Computed values

Cu5Ta [P4/mmm] by EAM (force field) → elastic stiffness coefficient c44 81.14 GPa, Poisson's ratio from the Hill-averaged bulk and shear moduli 0.356, longitudinal wave velocity of the polycrystalline aggregate 4.044 km/s, shear sound speed (polycrystalline) 1.911 km/s, θ_D from the mean sound velocity 274.4 K
Al2Zn2Sr [I4/mmm] by PET-OMAD-S (machine-learned potential) → elastic stiffness coefficient c44 48.94 GPa, Poisson's ratio from the Hill-averaged bulk and shear moduli 0.245, longitudinal wave velocity of the polycrystalline aggregate 4.841 km/s, shear sound speed (polycrystalline) 2.813 km/s, θ_D from the mean sound velocity 343.1 K
Ni4Co4Ti [I4/mmm] by SevenNet-0 (machine-learned potential) → elastic stiffness coefficient c44 94.19 GPa, Γ-point frequency of the computational cell's topmost phonon branch 253.6 cm^-1, ΔE_mix vs. I4/mmm TiNi8 and I4/mmm TiCo8 55.54 meV/atom, Poisson's ratio from the Hill-averaged bulk and shear moduli 0.311, longitudinal wave velocity of the polycrystalline aggregate 5.206 km/s, shear sound speed (polycrystalline) 2.724 km/s
Sn2PbSe2Te [P3m1] by GGA-PBEsol → elastic stiffness coefficient c44 49.33 GPa, Poisson's ratio from the Hill-averaged bulk and shear moduli 0.251, longitudinal wave velocity of the polycrystalline aggregate 3.603 km/s, shear sound speed (polycrystalline) 2.076 km/s, θ_D from the mean sound velocity 224.7 K
Al3GaInSb5 [R3m] by MACE-MPA-0 (machine-learned potential) → elastic stiffness coefficient c44 19.90 GPa, Poisson's ratio from the Hill-averaged bulk and shear moduli 0.294, estimated Vickers hardness (empirical correlation) 3.469 GPa, longitudinal wave velocity of the polycrystalline aggregate 4.103 km/s, shear sound speed (polycrystalline) 2.216 km/s, θ_D from the mean sound velocity 234.3 K
Cu3SbTe4 [I-42m] by PET-OMat-S (machine-learned potential) → elastic stiffness coefficient c44 18.89 GPa, Poisson's ratio from the Hill-averaged bulk and shear moduli 0.369, longitudinal wave velocity of the polycrystalline aggregate 3.400 km/s, shear sound speed (polycrystalline) 1.547 km/s, θ_D from the mean sound velocity 169.9 K
Ba6MoWO12 [R-3] by PET-MAD-S 1.6+D3(BJ) (machine-learned potential) → elastic stiffness coefficient c44 19.13 GPa, Γ-point frequency of the computational cell's topmost phonon branch 786.8 cm^-1, ΔE_mix vs. R-3 Ba3MoO6 and R-3 Ba3WO6 1.021 meV/atom, Poisson's ratio from the Hill-averaged bulk and shear moduli 0.380, longitudinal wave velocity of the polycrystalline aggregate 4.610 km/s, shear sound speed (polycrystalline) 2.027 km/s
InZnLaCa [F-43m] by GGA-PBEsol → elastic stiffness coefficient c44 37.03 GPa, Poisson's ratio from the Hill-averaged bulk and shear moduli 0.254, longitudinal wave velocity of the polycrystalline aggregate 3.882 km/s, shear sound speed (polycrystalline) 2.229 km/s, θ_D from the mean sound velocity 246.3 K
KRb4AuO2Te [P4/mmm] by r²SCAN → elastic stiffness coefficient c44 7.81 GPa, ΔE_mix vs. P4/mmm K5AuO2Te and P4/mmm Rb5AuO2Te 6.213 meV/atom, Poisson's ratio from the Hill-averaged bulk and shear moduli 0.299, longitudinal wave velocity of the polycrystalline aggregate 2.987 km/s, shear sound speed (polycrystalline) 1.601 km/s, θ_D from the mean sound velocity 165.7 K
V4GaGe [P4/mmm] by PET-OMat-S (machine-learned potential) → elastic stiffness coefficient c44 89.78 GPa, Poisson's ratio from the Hill-averaged bulk and shear moduli 0.294, longitudinal wave velocity of the polycrystalline aggregate 6.251 km/s, shear sound speed (polycrystalline) 3.376 km/s, θ_D from the mean sound velocity 466.6 K
AlGa2Co3 [P4/mmm] by PET-OMat-S (machine-learned potential) → elastic stiffness coefficient c44 114.3 GPa, Poisson's ratio from the Hill-averaged bulk and shear moduli 0.317, longitudinal wave velocity of the polycrystalline aggregate 5.779 km/s, shear sound speed (polycrystalline) 2.991 km/s, θ_D from the mean sound velocity 437.4 K
Y2AgSn [P4/mmm] by PET-MAD-S 1.6 (machine-learned potential) → elastic stiffness coefficient c44 38.65 GPa, Poisson's ratio from the Hill-averaged bulk and shear moduli 0.321
Cu3Pt [Fmmm] by MACE-MPA-0 (machine-learned potential) → elastic stiffness coefficient c44 79.49 GPa, Poisson's ratio from the Hill-averaged bulk and shear moduli 0.348, longitudinal wave velocity of the polycrystalline aggregate 4.277 km/s, shear sound speed (polycrystalline) 2.065 km/s, θ_D from the mean sound velocity 294.1 K
PtTi2Se6 [P-31m] by vdW-DF2 → elastic stiffness coefficient c44 4.63 GPa, Γ-point frequency of the computational cell's topmost phonon branch 227.8 cm^-1, Poisson's ratio from the Hill-averaged bulk and shear moduli 0.305
SnGeC4Si2 [I-4] by r²SCAN → elastic stiffness coefficient c44 202.2 GPa, ΔE_mix vs. I-4 SnGe5Si2 and I-4 SnC5Si2 -269.4 meV/atom, Poisson's ratio from the Hill-averaged bulk and shear moduli 0.179, estimated Vickers hardness (empirical correlation) 23.68 GPa, longitudinal wave velocity of the polycrystalline aggregate 8.848 km/s, shear sound speed (polycrystalline) 5.532 km/s
Ga3RhIr2Zr3 [P-62m] by PET-OMat-S (machine-learned potential) → elastic stiffness coefficient c44 90.38 GPa, Poisson's ratio from the Hill-averaged bulk and shear moduli 0.312, longitudinal wave velocity of the polycrystalline aggregate 4.852 km/s, shear sound speed (polycrystalline) 2.535 km/s, θ_D from the mean sound velocity 326.5 K
Zn4AgLi3Pd4Ba4 [R3m] by PET-OMat-S (machine-learned potential) → elastic stiffness coefficient c44 8.80 GPa, Γ-point frequency of the computational cell's topmost phonon branch 324.5 cm^-1, ΔE_mix vs. R3m BaPdAgZn and R3m BaPdLiZn -0.579 meV/atom, Poisson's ratio from the Hill-averaged bulk and shear moduli 0.338, longitudinal wave velocity of the polycrystalline aggregate 3.069 km/s, shear sound speed (polycrystalline) 1.520 km/s
Pd6MnMg [I4mm] by PET-OMat-S (machine-learned potential) → elastic stiffness coefficient c44 72.97 GPa, Poisson's ratio from the Hill-averaged bulk and shear moduli 0.350, longitudinal wave velocity of the polycrystalline aggregate 4.410 km/s, shear sound speed (polycrystalline) 2.117 km/s, θ_D from the mean sound velocity 285.0 K
L10 CuAu [P4/mmm] by PET-OMat-S (machine-learned potential) → elastic stiffness coefficient c44 59.02 GPa, Poisson's ratio from the Hill-averaged bulk and shear moduli 0.403, longitudinal wave velocity of the polycrystalline aggregate 3.495 km/s, shear sound speed (polycrystalline) 1.409 km/s, θ_D from the mean sound velocity 193.1 K
Ag3Cu2Al2 [R3m] by PET-MAD-S 1.6 (machine-learned potential) → elastic stiffness coefficient c44 32.92 GPa, Poisson's ratio from the Hill-averaged bulk and shear moduli 0.342, longitudinal wave velocity of the polycrystalline aggregate 4.306 km/s, shear sound speed (polycrystalline) 2.112 km/s, θ_D from the mean sound velocity 285.1 K
CuNiTe [F-43m] by GGA-PBEsol → elastic stiffness coefficient c44 28.31 GPa, Poisson's ratio from the Hill-averaged bulk and shear moduli 0.411, longitudinal wave velocity of the polycrystalline aggregate 4.180 km/s, shear sound speed (polycrystalline) 1.626 km/s, θ_D from the mean sound velocity 217.2 K
Ga2CuTi6 [P-62m] by PET-MAD-S 1.6 (machine-learned potential) → elastic stiffness coefficient c44 66.04 GPa, Poisson's ratio from the Hill-averaged bulk and shear moduli 0.284, longitudinal wave velocity of the polycrystalline aggregate 5.809 km/s, shear sound speed (polycrystalline) 3.192 km/s, θ_D from the mean sound velocity 419.3 K
GaCo8 [I4/mmm] by PET-OMat-S (machine-learned potential) → elastic stiffness coefficient c44 120.8 GPa, Poisson's ratio from the Hill-averaged bulk and shear moduli 0.285, longitudinal wave velocity of the polycrystalline aggregate 5.606 km/s, shear sound speed (polycrystalline) 3.072 km/s, θ_D from the mean sound velocity 456.2 K
MoPd7 [I4/mmm] by MEAM (force field) → elastic stiffness coefficient c44 82.20 GPa, Poisson's ratio from the Hill-averaged bulk and shear moduli 0.378, longitudinal wave velocity of the polycrystalline aggregate 4.888 km/s, shear sound speed (polycrystalline) 2.168 km/s, θ_D from the mean sound velocity 296.9 K
Fe4Pd5 [I4/mmm] by PET-OMat-S (machine-learned potential) (remark: doubtful: the cell is unstable against strain in DFT) → elastic stiffness coefficient c44 72.58 GPa, Poisson's ratio from the Hill-averaged bulk and shear moduli 0.345, longitudinal wave velocity of the polycrystalline aggregate 4.723 km/s, shear sound speed (polycrystalline) 2.299 km/s, θ_D from the mean sound velocity 318.7 K
FeCaC [P4/nmm] by MACE-MPA-0 (machine-learned potential) → elastic stiffness coefficient c44 14.93 GPa, Poisson's ratio from the Hill-averaged bulk and shear moduli 0.258, longitudinal wave velocity of the polycrystalline aggregate 5.459 km/s, shear sound speed (polycrystalline) 3.116 km/s, θ_D from the mean sound velocity 404.3 K
Ni3Pd2Co2 [R3m] by EAM (force field) → elastic stiffness coefficient c44 54.33 GPa, Poisson's ratio from the Hill-averaged bulk and shear moduli 0.336, longitudinal wave velocity of the polycrystalline aggregate 4.978 km/s, shear sound speed (polycrystalline) 2.475 km/s, θ_D from the mean sound velocity 358.3 K
chalcopyrite copper indium disulfide [I-42d] by GGA-PBEsol → elastic stiffness coefficient c44 38.93 GPa, Poisson's ratio from the Hill-averaged bulk and shear moduli 0.343, longitudinal wave velocity of the polycrystalline aggregate 4.803 km/s, shear sound speed (polycrystalline) 2.350 km/s, θ_D from the mean sound velocity 285.9 K; vs experiment: Debye temperature = 273 K (calorimetric, low-temperature heat capacity)
Al5Ni2RuTi2 [P4/mmm] by MACE-MPA-0 (machine-learned potential) → elastic stiffness coefficient c44 109.2 GPa, Poisson's ratio from the Hill-averaged bulk and shear moduli 0.267, longitudinal wave velocity of the polycrystalline aggregate 6.927 km/s, shear sound speed (polycrystalline) 3.903 km/s, θ_D from the mean sound velocity 534.9 K
Al3AsSb2 [I-4m2] by PET-OMAD-S (machine-learned potential) → elastic stiffness coefficient c44 39.12 GPa, Poisson's ratio from the Hill-averaged bulk and shear moduli 0.267, estimated Vickers hardness (empirical correlation) 4.543 GPa, longitudinal wave velocity of the polycrystalline aggregate 4.801 km/s, shear sound speed (polycrystalline) 2.708 km/s, θ_D from the mean sound velocity 299.2 K
ZnSrCl4 [I4_1/a] by GGA-PBEsol → elastic stiffness coefficient c44 13.84 GPa, Poisson's ratio from the Hill-averaged bulk and shear moduli 0.328, longitudinal wave velocity of the polycrystalline aggregate 4.148 km/s, shear sound speed (polycrystalline) 2.099 km/s, θ_D from the mean sound velocity 240.7 K
In3Sc2La [P4/mmm] by MACE-MPA-0 (machine-learned potential) → elastic stiffness coefficient c44 41.16 GPa, Poisson's ratio from the Hill-averaged bulk and shear moduli 0.353